formula & symmetry & functional & remark & result & observed \\
\hline
Sr6BP5O20 & I-4c2 & r2SCAN & - & maximum phonon wavenumber 1219 cm^-1; maximum ωLO(Γ) 1219 cm^-1; average phonon frequency ⟨ω⟩ 466 cm^-1; first-moment Debye temperature 894 K; largest frequency gap in the phonon band structure 164 cm^-1; ZPVE 86.7 meV per atom & - \\
CoLa2Ba2Te2O12 & R-3 & r²SCAN+U & - & maximum phonon wavenumber 722 cm^-1; maximum ωLO(Γ) 722 cm^-1; average phonon frequency ⟨ω⟩ 322 cm^-1; first-moment Debye temperature 617 K; largest frequency gap in the phonon band structure 31 cm^-1; ZPVE 59.8 meV per atom & - \\
CoNaRb2F6 & Immm & r²SCAN+U & - & maximum phonon wavenumber 544 cm^-1; maximum ωLO(Γ) 544 cm^-1; average phonon frequency ⟨ω⟩ 219 cm^-1; first-moment Debye temperature 419 K; largest frequency gap in the phonon band structure 52 cm^-1; ZPVE 40.6 meV per atom & - \\
Sn2Ca3S7 & P6_3 & r²SCAN+rVV10 & - & maximum phonon wavenumber 397 cm^-1; maximum ωLO(Γ) 397 cm^-1; average phonon frequency ⟨ω⟩ 199 cm^-1; first-moment Debye temperature 382 K; largest frequency gap in the phonon band structure 14 cm^-1; ZPVE 37.0 meV per atom & - \\
CrKF3 & C2/m & r²SCAN+U & - & maximum phonon wavenumber 587 cm^-1; maximum ωLO(Γ) 587 cm^-1; average phonon frequency ⟨ω⟩ 217 cm^-1; first-moment Debye temperature 416 K; largest frequency gap in the phonon band structure 0 cm^-1; ZPVE 40.3 meV per atom & - \\
MnTi(PO4)2 & P21/m & r²SCAN+U & - & maximum phonon wavenumber 1297 cm^-1; maximum ωLO(Γ) 1296 cm^-1; average phonon frequency ⟨ω⟩ 491 cm^-1; first-moment Debye temperature 943 K; largest frequency gap in the phonon band structure 194 cm^-1; ZPVE 91.4 meV per atom & - \\
GaFe6Si & P4/mmm & r2SCAN & - & maximum phonon wavenumber 358 cm^-1; average phonon frequency ⟨ω⟩ 223 cm^-1; first-moment Debye temperature 428 K; largest frequency gap in the phonon band structure 0 cm^-1; ZPVE 41.5 meV per atom; heat capacity per unit mass at constant volume and 298 K 0.416 J/g·K & - \\
MnGaCr4S8 & F-43m & r2SCAN & - & maximum phonon wavenumber 385 cm^-1; average phonon frequency ⟨ω⟩ 239 cm^-1; first-moment Debye temperature 458 K; largest frequency gap in the phonon band structure 11 cm^-1; ZPVE 44.4 meV per atom; heat capacity per unit mass at constant volume and 298 K 0.526 J/g·K & - \\
SnCs2S3 & C2/m & r²SCAN+rVV10 & - & maximum phonon wavenumber 412 cm^-1; maximum ωLO(Γ) 412 cm^-1; average phonon frequency ⟨ω⟩ 142 cm^-1; first-moment Debye temperature 272 K; largest frequency gap in the phonon band structure 79 cm^-1; ZPVE 26.4 meV per atom & - \\
VAgO3 & P2_1/m & r2SCAN & - & maximum phonon wavenumber 915 cm^-1; maximum ωLO(Γ) 911 cm^-1; average phonon frequency ⟨ω⟩ 343 cm^-1; first-moment Debye temperature 659 K; largest frequency gap in the phonon band structure 52 cm^-1; ZPVE 63.8 meV per atom & - \\
VOF3 & P2_1/c & r²SCAN+rVV10 & - & maximum phonon wavenumber 1038 cm^-1; maximum ωLO(Γ) 1038 cm^-1; average phonon frequency ⟨ω⟩ 374 cm^-1; first-moment Debye temperature 717 K; largest frequency gap in the phonon band structure 128 cm^-1; ZPVE 69.5 meV per atom & - \\
NiZn2SeO6 & C2/c & r²SCAN+U & - & maximum phonon wavenumber 743 cm^-1; maximum ωLO(Γ) 743 cm^-1; average phonon frequency ⟨ω⟩ 382 cm^-1; first-moment Debye temperature 732 K; largest frequency gap in the phonon band structure 31 cm^-1; ZPVE 71.0 meV per atom & - \\
Sr2Bi2O2Se3 & C2/m & r2SCAN & - & maximum phonon wavenumber 572 cm^-1; maximum ωLO(Γ) 572 cm^-1; average phonon frequency ⟨ω⟩ 166 cm^-1; first-moment Debye temperature 319 K; largest frequency gap in the phonon band structure 150 cm^-1; ZPVE 30.9 meV per atom & - \\
Sr3SiO & Pnma & r²SCAN+rVV10 & - & maximum phonon wavenumber 374 cm^-1; average phonon frequency ⟨ω⟩ 168 cm^-1; first-moment Debye temperature 322 K; largest frequency gap in the phonon band structure 35 cm^-1; ZPVE 31.3 meV per atom; heat capacity per unit mass at constant volume and 298 K 0.380 J/g·K & - \\
Ru4TiBa10O20 & Fmm2 & r2SCAN & may be too low, without LO-TO splitting & maximum phonon wavenumber 742 cm^-1 & - \\
ZnCd3Te4 & P-43m & r²SCAN+rVV10 & - & maximum phonon wavenumber 182 cm^-1; maximum ωLO(Γ) 182 cm^-1; average phonon frequency ⟨ω⟩ 107 cm^-1; first-moment Debye temperature 206 K; largest frequency gap in the phonon band structure 0 cm^-1; ZPVE 20.0 meV per atom & - \\
RuFe2Sr3O9 & P-3m1 & r²SCAN+U & has imaginary modes; may be too low, without LO-TO splitting & maximum phonon wavenumber 775 cm^-1 & - \\
MnCu2F8 & I-42m & r²SCAN+U & has imaginary modes; may be too low, without LO-TO splitting & maximum phonon wavenumber 509 cm^-1 & - \\
Sr2FeO3Br & P4/nmm & r²SCAN+U+rVV10 & - & maximum phonon wavenumber 691 cm^-1; maximum ωLO(Γ) 686 cm^-1; average phonon frequency ⟨ω⟩ 253 cm^-1; first-moment Debye temperature 486 K; largest frequency gap in the phonon band structure 36 cm^-1; ZPVE 47.1 meV per atom & - \\
IrGe & Pnma & r2SCAN & - & maximum phonon wavenumber 263 cm^-1; average phonon frequency ⟨ω⟩ 155 cm^-1; first-moment Debye temperature 298 K; largest frequency gap in the phonon band structure 0 cm^-1; ZPVE 28.9 meV per atom; heat capacity per unit mass at constant volume and 298 K 0.178 J/g·K & Debye temperature = 158 K (orthorhombic MnP-type, ceramic, calorimetric, low-temperature specific heat fit below 6 K) \\
SnMnCu2Te3S & Cm & r²SCAN+rVV10 & may be too low, without LO-TO splitting & maximum phonon wavenumber 302 cm^-1 & - \\
CrAg2SrF8 & P2/m & r²SCAN+U & has imaginary modes; may be too low, without LO-TO splitting & maximum phonon wavenumber 545 cm^-1 & - \\
Na2CoH2P2O6 & P2_12_12_1 & r²SCAN+U & - & maximum phonon wavenumber 2512 cm^-1; maximum ωLO(Γ) 2512 cm^-1; average phonon frequency ⟨ω⟩ 576 cm^-1; first-moment Debye temperature 1104 K; largest frequency gap in the phonon band structure 1230 cm^-1; ZPVE 107.1 meV per atom & - \\
Ga2Te2S & Cc & r²SCAN+rVV10 & - & maximum phonon wavenumber 353 cm^-1; maximum ωLO(Γ) 353 cm^-1; average phonon frequency ⟨ω⟩ 157 cm^-1; first-moment Debye temperature 301 K; largest frequency gap in the phonon band structure 30 cm^-1; ZPVE 29.1 meV per atom & - \\
Al16Pd7Hf6 & Fm-3m & r2SCAN & - & maximum phonon wavenumber 395 cm^-1; average phonon frequency ⟨ω⟩ 215 cm^-1; first-moment Debye temperature 413 K; largest frequency gap in the phonon band structure 19 cm^-1; ZPVE 40.0 meV per atom; heat capacity per unit mass at constant volume and 298 K 0.290 J/g·K & - \\
β-RuP4 & P-1 & r2SCAN & - & maximum phonon wavenumber 535 cm^-1; average phonon frequency ⟨ω⟩ 327 cm^-1; first-moment Debye temperature 627 K; largest frequency gap in the phonon band structure 0 cm^-1; ZPVE 60.7 meV per atom; heat capacity per unit mass at constant volume and 298 K 0.446 J/g·K & - \\
ZrBaTeO6 & P-31c & r2SCAN & - & maximum phonon wavenumber 706 cm^-1; maximum ωLO(Γ) 706 cm^-1; average phonon frequency ⟨ω⟩ 355 cm^-1; first-moment Debye temperature 681 K; largest frequency gap in the phonon band structure 69 cm^-1; ZPVE 66.0 meV per atom & - \\
AgBi4F13 & I-4 & r2SCAN & - & maximum phonon wavenumber 458 cm^-1; maximum ωLO(Γ) 458 cm^-1; average phonon frequency ⟨ω⟩ 211 cm^-1; first-moment Debye temperature 406 K; largest frequency gap in the phonon band structure 9 cm^-1; ZPVE 39.3 meV per atom & - \\
CdHgMg2S4 & I-42m & r2SCAN & - & maximum phonon wavenumber 385 cm^-1; maximum ωLO(Γ) 385 cm^-1; average phonon frequency ⟨ω⟩ 204 cm^-1; first-moment Debye temperature 391 K; largest frequency gap in the phonon band structure 24 cm^-1; ZPVE 37.9 meV per atom & - \\
Ca3BN3 & P63/m & r2SCAN & - & maximum phonon wavenumber 948 cm^-1; maximum ωLO(Γ) 948 cm^-1; average phonon frequency ⟨ω⟩ 406 cm^-1; first-moment Debye temperature 778 K; largest frequency gap in the phonon band structure 122 cm^-1; ZPVE 75.4 meV per atom & - \\
SrCaN2 & C2/m & r2SCAN & may be too low, without LO-TO splitting & maximum phonon wavenumber 1498 cm^-1 & - \\
Ga6MnSm2 & Fm-3m & r2SCAN & - & maximum phonon wavenumber 271 cm^-1; average phonon frequency ⟨ω⟩ 147 cm^-1; first-moment Debye temperature 282 K; largest frequency gap in the phonon band structure 15 cm^-1; ZPVE 27.3 meV per atom; heat capacity per unit mass at constant volume and 298 K 0.277 J/g·K & - \\